Simulation summary

compound; symmetry; system; functional; remark; bulk modulus B [GPa]; measured
trigonal Hg₄Zn₄S₃Te₅; P3m1; -; PET-MAD-S 1.6+D3(BJ) (machine-learned potential); -; 51; -
tetragonal Fe₂PtCo; I4/mmm; -; EAM (force field); -; 176; -
Ta5MoN6; P-6m2; -; PET-OMat-S (machine-learned potential); -; 343; -
CrNi2B3; Amm2; -; MACE-MPA-0 (machine-learned potential); -; 237; -
cubic AlGa₃N₄; Pm-3m; -; GFN1-xTB (tight binding); -; 115; -
orthorhombic TaMoCo₄Ni₂; Amm2; -; EAM (force field); -; 146; -
orthorhombic TiVGe₂; Pmmm; -; GGA-PBEsol; -; 144; -
monoclinic Ti₈Si₅Ge₃; P2/m; -; GGA-PBEsol; -; 136; -
trigonal CdZnSe₂; P3m1; -; LDA; -; 62; -
orthorhombic MgZnF₄; Cmmm; -; LDA; -; 116; -
rock-salt SiC; Fm-3m; -; GGA-PBE; -; 243; SiC (zinc blende (3C, beta), F-43m): bulk modulus 225 GPa (quoted earlier experiment)
Al4P2AsSb; R3m; -; GGA-PBE; -; 67; -
NbAs; I41md; on the lattice of NbP; GGA-PBE; -; 251; NbAs (tetragonal, I41md): bulk modulus 179.6 GPa (powder, 300 K, high-pressure XRD)
hcp Ru; P63/mmc; -; GGA-PBEsol; -; 346; bulk modulus 321 GPa (hexagonal)
diamond-cubic germanium; -; -; GFN1-xTB (tight binding); -; 69; bulk modulus 75 GPa (diamond, 300 K)
hexagonal InGaAlN₃; P6₃mc; -; GGA-PBEsol; -; 169; -
cubic NiCo₂Si; Fm-3m; -; PET-OMat-S (machine-learned potential); doubtful: the cell is unstable against strain in DFT; 221; -
Al2V3Mo3; Pmm2; -; PET-OMat-S (machine-learned potential); -; 180; -
trigonal Cd₂AsI; P3m1; -; PBE+D3(BJ); -; 28; -
cubic MnZn; Pm-3m; -; GGA-PBEsol; -; 143; -
cubic barium aluminum tantalate (Ba₂AlTaO₆); Fm-3m; -; RPBE; -; 147; -
tetragonal LuTi₂S₄I; P4/mmm; -; SevenNet-l3i5 (machine-learned potential); -; 57; -
trigonal TiTaWCo₉; P3m1; -; EAM (force field); -; 189; -
face-centered cubic elemental erbium; -; -; GGA-PBEsol; -; 24; Er (hexagonal, P63/mmc): bulk modulus 44.4 GPa